Formula  Space group  System  expt.  Theory  Remark  Result
BaIn2Ga2  I4/mmm  (110) plane strained biaxially by +3.6%  -  PET-MAD-S 1.6 (machine-learned potential)  -  lowest optical phonon at the zone centre (negative if imaginary) 59.08 cm⁻¹
VTaO4  I4_1md  -  -  DFT-r2SCAN  -  volume 11.0 Å³/atom
ZrAgCu  I4mm  -  -  DFT-HSE06  -  volume 17.3 Å³/atom
R-niobium pentoxide  -  under +3.6% shear between [010] and [001]  -  DFT-r2SCAN  -  energy relative to the unstrained cell 3.018 meV/atom; shear stress 1.913 GPa
Na6H4IBr  C2/m  -  -  optB88-vdW  -  computed smallest direct gap 2.867 eV
ordered Ga0.6Al0.4As  I-4m2  -  -  DFT-r2SCAN  without LO-TO splitting  top optical phonon 394 cm-1
D019 Mn3Ge  -  -  a = 5.36, c = 4.32 Å (hexagonal DO19)  DFT-r2SCAN  -  lattice constant a 5.452 Å; lattice constant c 4.384 Å; density 6.988 g/cm³; mean distance to the nearest neighbour 2.687 Å; shortest distance from Mn to its first shell of neighbours 2.687 Å; longest distance from Mn to its first shell of neighbours 2.760 Å
ordered Mg0.75Cd0.25S  P-43m  uniaxial strain ∥ [001]: -2.25%  -  HSEsol  -  volume 22.7 Å³/atom
YZrZn2  Fm-3m  -  -  DFT-HSE06  -  elastic constant C44 63.63 GPa; Poisson's ratio (Hill average) 0.270; longitudinal speed of sound in a polycrystal 4.765 km/s; transverse speed of sound in a polycrystal 2.674 km/s; elastic Debye temperature 323.3 K
HfTaZn  Fmmm  -  -  DFT-PBEsol  -  volume 17.3 Å³/atom
ordered In0.5Ga0.5BN2  I-42m  pressurized to 1.5 GPa  -  DFT-r2SCAN  without LO-TO splitting  top optical phonon 913 cm-1
Ag2Au2SnPbO4  C2  (001) plane strained biaxially by +1%  -  DFT-HSE06  -  computed smallest direct gap 1.875 eV
Na2MgH4  I4/mmm  -  -  PET-OMat-S+D3(BJ) (machine-learned potential)  -  bulk modulus 33 GPa
La2RuAgC  P4/mmm  -  -  DFT-r2SCAN  -  resistivity times mean free path, ρλ (along c) 11.15 10⁻¹⁶ Ω m²
Ru5Cu3  Amm2  -  -  DFT-HSE06  -  computed band gap 0.00 eV
TaV2N3  P31m  -  -  PET-OMAD-S (machine-learned potential)  -  shear modulus (Hill average) 48.07 GPa; Young's modulus (Hill average) 134.7 GPa; elastic constant C11 279.1 GPa; elastic constant C12 187.1 GPa; elastic constant C13 193.3 GPa; elastic constant C33 337.3 GPa
HfAuCu4  F-43m  pressurized to 2 GPa  -  DFT-HSE06  -  lowest optical phonon at the zone centre (negative if imaginary) 100.9 cm⁻¹
SrAgPt2Sn  I-4m2  -  -  optB88-vdW  -  density of states within about 0.2 eV of the Fermi level 0.452 states/eV per atom
barium nickelate  P6_3mc  uniaxial strain ∥ [11-20]: +3%  unstrained BaNiO3 (P63mc): volume = 13.20 Å³/atom (diffraction)  PET-OMat-S (machine-learned potential)  -  volume 13.9 Å³/atom
calcium magnesium silicide  F-43m  -  -  PET-MAD-S 1.6+D3(BJ) (machine-learned potential)  -  longitudinal speed of sound in a polycrystal 6.769 km/s; transverse speed of sound in a polycrystal 3.989 km/s; elastic Debye temperature 449.8 K
Sr3AsCl3  Pm-3m  -  -  DFT-PBEsol  -  volume 31.2 Å³/atom
Ru2GeO  R3m  -  -  DFT-HSE06  -  density of states within about 0.2 eV of the Fermi level 0.443 states/eV per atom; mean Fermi velocity 3.900 10⁵ m/s
Rb3TeH  Pm-3m  -  -  DFT-PBEsol  -  computed smallest direct gap 2.641 eV
Zr2AgAl2  P4/mbm  -  -  DFT-PBEsol  -  density of states within about 0.2 eV of the Fermi level 0.441 states/eV per atom; shear modulus (Hill average) 73.36 GPa; Young's modulus (Hill average) 181.5 GPa; elastic constant C11 189.0 GPa; elastic constant C12 86.10 GPa; elastic constant C13 78.88 GPa